Calculated properties

With DFT (PBE), we obtain for fluorite-type nickel disilicide (+1% (111) biaxial strain) a mean density of states in a window of roughly ±0.2 eV centred on E_F of 0.309 states/eV per atom, an average electron speed at the Fermi level of 6.828 10⁵ m/s, a strain energy E_s of 1.807 meV atom⁻¹ and a mean biaxial stress (tension positive) of 2.342 GPa.

Calculations on NaNbSe2 (space group P63/mmc) (-2.4% biaxial strain in the (0001) plane) with DFT (PBE) yield a calculated bandgap of 0.46 eV.

With AM05, we obtain for ordered WGe0.5Si1.5 (space group Amm2, No. 38) (remark: doubtful: the k-mesh, or the interpolation on it, may be too coarse) a mean density of states in a window of roughly ±0.2 eV centred on E_F of 0.127 states/eV per atom.

Calculations on Sr2InVO6 (space group Fm-3m) (+0.75% shear strain between [110] and [001]) with DFT (PBEsol) yield a hole effective mass (harmonic mean over directions) of 1.171 m_0, a strain energy E_s of 0.149 meV atom⁻¹ and a stress in shear of 0.484 GPa.

Calculations on B2 MgAu (space group Pm-3m) (at 12 GPa) with EAM (force field) yield a volume per atom of 17.3 A^3/atom. In experiments on MgAu (Pm-3m) at ambient pressure, the volume is 17.31 Å³/atom (diffraction).

Calculations on CdMnSSe (space group Cm, No. 8) with DFT (r2SCAN) yield a maximum local spin moment of 4.303 μB.

Calculations on K2ZnO2 (space group Immm, No. 71) with DFT (PBEsol) yield a formation energy of -1.20 eV per atom.

With DFT (PBE), we obtain for Fe2Ru3Ni3 (space group Pmmm, No. 47) (-2.4% uniaxial strain parallel to [010]) a mean density of states in a window of roughly ±0.2 eV centred on E_F of 1.077 states/eV per atom, a spin polarisation in the vicinity of the Fermi level of 1.04 % and a maximum local spin moment of 2.378 μB.

Calculations on ordered PbS0.5Te0.5 (space group C2/m, No. 12) (R-3m atomic arrangement) with DFT (PBEsol) yield a calculated bandgap of 0.41 eV.

With PET-OMAD-S (machine-learned potential), we obtain for AlB5N4As2 (space group Cm, No. 8) a formation energy of -0.40 eV per atom.

With r²SCAN+D3(BJ), we obtain for orthorhombic diantimony triselenide (-2.25% biaxial strain in (100), no Poisson relaxation) a strain energy E_s of 8.590 meV atom⁻¹ and a mean biaxial stress (tension positive) of -2.300 GPa.

With vdW-DF, we obtain for CrMnP2S6 (space group C2, No. 5) (+1.5% (001) biaxial strain) a calculated bandgap of 0.00 eV.